First-principles data

compound & symmetry & system & theory & remark & result & experiment \\
\hline
MgIr4 & - & (110) film, about 13 Å thick ({210} on the underlying cubic axes), with Cu for the outermost Ir & DFT-HSE06 & - & calculated bandgap energy 0.00 eV & - \\
Ru5Co & P-3m1 & Cu substituting for Co, 25% Cu & DFT-PBEsol & doubtful & net spin magnetisation per cell 3.492 μB & - \\
Ti$_{4}$MoCo$_{3}$ & P4/mmm & substitutional Hf on the Ti site (next to 4 Co, 4 Mo and 6 Ti), substitution level 1/16 & DFT-HSE06 & - & energy of substitution 0.48 eV & - \\
Ag$_{3}$Al$_{4}$ & R3 & neutral Al antisite on the Ag site, 28 atoms per supercell & DFT-PBEsol & - & density of states within about 0.4 eV of the Fermi energy 0.339 states/eV per atom & - \\
monoclinic ferric arsenate & - & - & vdW-DF & not the ground state & largest atomic spin magnetic moment 4.020 μB & ordered moment 4.01 μB (for Fe, 4.2 K, time-of-flight neutron powder diffraction) \\
LiEuO2 & Pnma & (100) surface, 16.9 Å film & DFT-PBEsol & - & nearest-neighbor distance averaged over all atoms 1.940 Å; distance between the top and bottom atomic planes of the slab 15.76 Å; shortest interatomic distance d$_{min}$ 1.731 Å & - \\
Y4Al2O & I4/mmm & (100) surface, 11.4 Å film & r²SCAN+rVV10 & - & density of states within about 0.2 eV of the Fermi energy 0.732 states/eV per atom & - \\
TmPtSb & F-43m & (110) surface, 4.6 Å film & DFT-r2SCAN & - & density of states within about 0.2 eV of the Fermi energy 1.333 states/eV per atom; spin polarization ratio near the Fermi energy -64.04 %; largest atomic spin magnetic moment 1.591 μB & - \\
cubic double perovskite strontium aluminum tantalate & - & substitutional Pb on the Ta site, substitution level 1/4 & DFT-HSE06 & doubtful: the run may have ended in a false, metastable or unconverged electronic or spin state & calculated gap between the highest occupied and lowest unoccupied levels 0.000 eV; largest atomic spin magnetic moment 0.070 μB & - \\
(100)-oriented In$_{3}$BiSe surface & P2$_{1}$/m & 13.0 Å thick film & HISS+SOC & - & calculated bandgap energy 0.00 eV & - \\
(110)-oriented antifluorite lithium sulfide surface & - & 16.0 Å thick film & DFT-r2SCAN & doubtful: it includes the strain energy of another functional's geometry & surface energy per unit area 0.61 J m⁻² & - \\
(100)-oriented α-tellurium dioxide surface & - & 7.3 Å thick film & DFT-HSE06 & - & calculated minimum direct band gap 4.292 eV & bulk TeO2 (alpha-TeO2 (paratellurite), P41212): smallest direct gap 3.79 eV (powder, diffuse reflectance spectroscopy) \\
(010)-oriented La$_{6}$Ag$_{5}$Al surface & Cmmm & 8.0 Å thick film & DFT-r2SCAN & - & vacuum work function 3.01 eV & - \\
Mg2Cd3STe4 & Cm & (010) surface, 9.0 Å film & DFT-r2SCAN & - & calculated bandgap energy 2.33 eV & - \\
ordered Cd$_{0.25}$Zn$_{0.75}$S$_{0.75}$Te$_{0.25}$ & Cm & substitutional P on the S site (site 3 of 3), substitution level 1/12 & MACE-MPA-0 (machine-learned potential) & - & energy of substitution 1.02 eV & - \\
(100)-oriented RbO$_{4}$Br surface & Pnma & 14.1 Å thick film & DFT-HSE06 & - & ionization energy 8.16 eV & - \\
(0001)-oriented D024 ZrPd$_{3}$ surface & P6$_{3}$/mmc & 6.9 Å thick film & PET-OMAD-S (machine-learned potential) & - & surface energy per unit area 1.73 J m⁻² & - \\
TiNbAlN & P$\bar{6}$m2 & neutral Al monovacancy (next to 6 Al and 6 Nb), 32 atoms per supercell & vdW-DF2 & - & density of states within about 0.4 eV of the Fermi energy 0.522 states/eV per atom & - \\
Zr$_{4}$FeNi & I422 & substitutional Cu on the Ni site, substitution level 1/4 & DFT-r2SCAN & - & a 6.347 Å; c lattice constant 5.544 Å; average of the 10 shortest interatomic distances from the doping site 2.756 Å; change in cell volume per atom 0.211 % & - \\
GaAl5Sb6 & R3 & - & DFT-HSE06 & - & calculated largest gap near E$_{F}$ 1.373 eV; calculated gap between the highest occupied and lowest unoccupied levels 1.373 eV & - \\
CsNiC$_{2}$N$_{2}$Br & I4/mmm & neutral Ni antisite on the Br site, 28 atoms per supercell & r²SCAN+rVV10 & - & net spin magnetisation per cell 5 μB; largest atomic spin magnetic moment 1.619 μB & - \\
Mg2PtSn & P63/mmc & - & DFT (LDA) & - & density of states within about 0.2 eV of the Fermi energy 0.217 states/eV per atom & - \\
FePd$_{2}$Zn & - & (110) thin film, ~8 Å thick, outermost Zn replaced by Ag & DFT-r2SCAN & doubtful & spin polarization ratio near the Fermi energy -49.63 % & - \\
(110)-oriented Au$_{3}$Ag$_{2}$ surface & I4/mmm & 8.1 Å thick film & DFT-HSE06 & - & vacuum work function 4.52 eV & - \\